Computed values

* Ga2Te5 (No. 36), under uniaxial strain of +1.6% in the [100] direction, other dimensions fixed: r2SCANh calculated E_gap 1.31 eV [measured: Ga2Te5 (I4/m): smallest direct gap = 1.36 eV (film, optical absorption corrected for scattering)]
* SnBrI (No. 62), biaxially strained by +1.5% in the (001) plane: DFT-LDA calculated E_gap 2.13 eV
* La2CdPtO6 (No. 148), +1.2% [1-100] uniaxial strain: vdW-DF2 calculated E_gap 1.90 eV
* HfTaSeTe3 (No. 6): HISS calculated E_gap 0.00 eV
* ordered Sn0.25Ge0.75Te (No. 47): B3PW91 calculated E_gap 0.48 eV
* C49 HfGe2, +1% [001] uniaxial strain: r2SCAN meta-GGA calculated E_gap 0.00 eV [measured: unstrained HfGe2 (Cmcm): band gap = 0 eV (a metal, no gap)]
* Ba2SH2 (No. 139), with the lattice vectors of Ra2SH2: HSE06 hybrid DFT calculated E_gap 3.20 eV
* auricupride (Cu3Au): optB86b-vdW calculated E_gap 0.00 eV [measured: band gap = 0 eV (a metal, no gap)]
* MgCr5S8 (No. 216): HSEsol calculated E_gap 0.00 eV
* ZrTaV4 (No. 51): HSE06 hybrid DFT calculated E_gap 0.00 eV
* WAl12 (No. 204): HSE06 hybrid DFT calculated E_gap 0.00 eV
* Ga2SeTe2 (No. 166): rVV10 calculated E_gap 0.00 eV [measured: Ga2SeTe2 (defect zincblende, vacancies without long-range order, F-43m): band gap = 1.27 eV (optical transmission and reflectance)]
* K4Na2SbBi (No. 187): DFT-LDA (remark: doubtful: the gap is so narrow that the bands may be crossed or inverted) calculated E_gap 0.12 eV
* TiSn3S2Se4Te2 (P3m1): DFT-LDA calculated E_gap 0.00 eV
* Co3FeNi4 (No. 8): HISS calculated E_gap 0.00 eV
* HfSn4Se10 (P-3m1): rev-vdW-DF2 calculated E_gap 0.35 eV
* C16H10HgN4O2 (No. 2), at a pressure of 1 GPa: M06-SX calculated E_gap 2.88 eV
* Ru2Co2Al7 (No. 12): LDA+SOC calculated E_gap 0.00 eV
* ZnAl2O4 (No. 111): MS-PBEl calculated E_gap 3.45 eV
* Zr3NbMg2C2 (No. 156): HSE12 calculated E_gap 0.00 eV
* Ta3WTi2C6 (No. 164): sX-LDA calculated E_gap 0.00 eV
* Pt10NiPd (No. 12): DFT (PBEsol) calculated E_gap 0.00 eV
* SiTe2 (No. 140): LDA+SOC calculated E_gap 0.00 eV
* Y2Co6Al3B (P-6m2), -3% uniaxial strain along [0001], other dimensions held: HSE06 hybrid DFT calculated E_gap 0.00 eV